[GGA-PBEsol] SnGeO4 (I-4m2), (001)-plane biaxial strain: +1% (remark: without LO-TO splitting): ω_max(Γ) = 759 cm-1
[r²SCAN] nickel palladium zinc arsenide (Ni3PdZn4As4) (P-43m): enthalpy of formation = -0.27 eV atom⁻¹
[PET-OMAD-S (machine-learned potential)] GaAlIn2As2Sb2 (Pm), (001)-plane biaxial strain: -3%: lowest optical-branch frequency at the BZ center (negative for an imaginary mode) = 35.82 cm-1
[PBEsol+SOC] AgRhCo4Al6 intermetallic (I4/mmm) (remark: doubtful: it includes the strain energy of another functional's geometry): ΔH_mix relative to RhCo2Al3 (P4/mmm) and AgCo2Al3 (P4/mmm) = 23.26 meV/atom
[PET-OMAD-S (machine-learned potential)] cristobalite-type boron orthophosphate, pressurized to 4 GPa: atomic volume = 10.0 Å³ per atom; vs experiment: BPO4 (I-4) at ambient pressure: volume 10.38 Å³/atom (diffraction)
[r2SCAN+D3(BJ)] Ga6Se5S (P3m1), uniaxial strain ∥ [1-100]: +2.4%: ⟨ε⊥⟩ = -0.568 %
[r²SCAN] Ru2CO (R3m): enthalpy of formation = 0.10 eV atom⁻¹
[GGA-PBEsol] BeZnAsH (P3m1): unit-cell edge length a = 3.559 Å, unit-cell parameter c = 4.365 Å, density = 5.214 g/cm^3, mean nearest-neighbour distance = 1.799 Å, mean interatomic distance between zinc and its 3 nearest neighbouring atoms = 2.066 Å
[GGA-PBEsol] La5P4As (Immm): incompressibility = 76 GPa
[SevenNet-l3i5 (machine-learned potential)] ZrFe2Si2 (I4/mmm), on the lattice of GdFe2Si2: lowest optical-branch frequency at the BZ center (negative for an imaginary mode) = -25.28 cm-1
[Stillinger-Weber (force field)] Cd5SSe3Te (R3m): atomic volume = 28.2 Å³ per atom
[GGA-PBEsol] AgHg2InTe4 (I-42m): incompressibility = 43 GPa
[r²SCAN] rubidium technetium fluoride (RbTcF6) (Fm-3m), +3% equibiaxial strain in (110), other strain components zero: lowest optical-branch frequency at the BZ center (negative for an imaginary mode) = 29.17 cm-1
[GGA-PBEsol] Sn2Si5Ge (Pm): isotropic shear modulus μ (Hill approximation) = 44.70 GPa, Hill-averaged Young's modulus = 111.3 GPa, largest normal-mode wavenumber at the simulation cell's Brillouin-zone center = 466.3 cm-1, ΔH_mix relative to SnGe3 (Pmn21) and SnSi3 (Pmn21) = 5.719 meV/atom, Hill-averaged Poisson ratio = 0.245, hardness (Vickers, empirical estimate) = 6.749 GPa
[r²SCAN] ScPdSi (P-6m2) (remark: doubtful): phonon resistivity ρph perpendicular to c at T = 300 K = 33.08 μΩ·cm, e-ph resistivity at 300 K (I ∥ c) = 41.26 μΩ·cm, electron-phonon coupling constant λ = 0.792, electron mean free path λ (300 K) = 7.895 nm
[HSE] Mg3Sc2Fe intermetallic (P4/mmm): computed E_gap = 0.00 eV